When neutral interstitial C in Hf₆CN [P-31c, No. 163] (calculated in a cell of 32 atoms) is calculated with HSE06 hybrid DFT, the average DOS within approximately ±0.4 eV of the Fermi level is 0.501 states/eV per atom.
When a (010) slab of BiSb₃Te₆ [P2₁/m, No. 11] (8.5 Å thick) is calculated with rMS-RPBEl, the calculated band gap E_g is 0.60 eV. As measured, bulk BiSb3Te6 (alloy, R-3m) has a band gap of 0.17 eV (FTIR absorption edge).